LDA gives InBi (P4/nmm) an atomic volume of 29.1 Å³/atom. Experimentally, InBi (P4/nmm) has a volume of 29.88 Å³/atom (diffraction). MACE-MPA-0 (machine-learned potential) predicts that YLuNBi (P4/nmm) has an alloy formation enthalpy from the P4/nmm parent compounds Y$_{2}$NBi and Lu$_{2}$NBi of 35.20 meV per atom. PET-OMat-S (machine-learned potential) predicts that neutral palladium on the lanthanum site (PdLa) in BaLaPd$_{2}$Sb$_{2}$ (P$\bar{3}$m1) (24-atom simulation cell, with respect to the elemental phases) has an E$_{f}$ of 3.90 eV. r2SCAN predicts that the (10$\bar{1}$0) Sc$_{3}$NiGa$_{3}$Ge$_{2}$ surface (P$\bar{6}$2m) (5.7 Å thick layer) has an average nearest-neighbor distance of 2.576 Å, a film thickness (nucleus to nucleus) of 4.360 Å and a minimum interatomic distance of 2.533 Å. PBEsol predicts that the (101) Ca$_{5}$Ag$_{4}$Zn surface (P4/mmm) (3.6 Å thick layer) has a surface formation energy of 0.85 J m-2. r2SCAN gives Ta$_{2}$Ru (Fmmm) a B$_{0}$ of 251 GPa. PBEsol predicts that titanium-site antimony (SbTi) in corundum-type Ti$_{2}$O$_{3}$ (R$\bar{3}$c) (substituted fraction x = 1/16) has a substitutional energy of 6.32 eV. HSEsol gives the (11$\bar{2}$0) Na$_{3}$LuCl$_{6}$ surface (R$\bar{3}$) (14.0 Å thick layer) a computed VBM–CBM gap of 5.89 eV. r2SCAN gives the (100) SrFeCoSi$_{2}$ surface (I$\bar{4}$m2) (11.9 Å thick layer) (remark: doubtful) a net magnetization of 0.35 μ_B/atom. r2SCAN gives the (11$\bar{2}$0) TaMoN$_{2}$ surface (P$\bar{3}$m1) (8.6 Å thick layer) an average nearest-neighbor distance of 2.112 Å, a film thickness (nucleus to nucleus) of 6.997 Å and a minimum interatomic distance of 2.034 Å. r²SCAN+rVV10 gives Al substituting for Si in WMn2Si (P4/mmm) (1 in 8) a computed electronic gap between occupied and empty levels of 0.000 eV. r2SCAN gives the (11$\bar{2}$0) NiAs-type TiS surface (8.0 Å thick layer) a surface formation energy of 1.28 J m-2. HSE06 predicts that zinc-site copper (CuZn) (site 3 of 3) in Hg$_{3}$Zn$_{3}$S$_{4}$Se$_{2}$ (Pmm2) (substituted fraction x = 1/6) has a computed largest energy gap near the Fermi level of 0.900 eV and a computed electronic gap between occupied and empty levels of 0.000 eV. SCAN+rVV10 predicts that K substituting for Cs (14-fold site) in Cs3PtH5 (P4/mbm) (1 in 12) has a substitutional energy of 0.37 eV. PET-OMat-S (machine-learned potential) gives Co$_{7}$CuAg$_{2}$ (Amm2) a heat of formation of 0.21 eV/atom. HSE06 predicts that the (010) Ca$_{3}$Cu$_{2}$O$_{5}$ surface (Immm) (5.7 Å thick layer) has a computed VBM–CBM gap of 1.01 eV.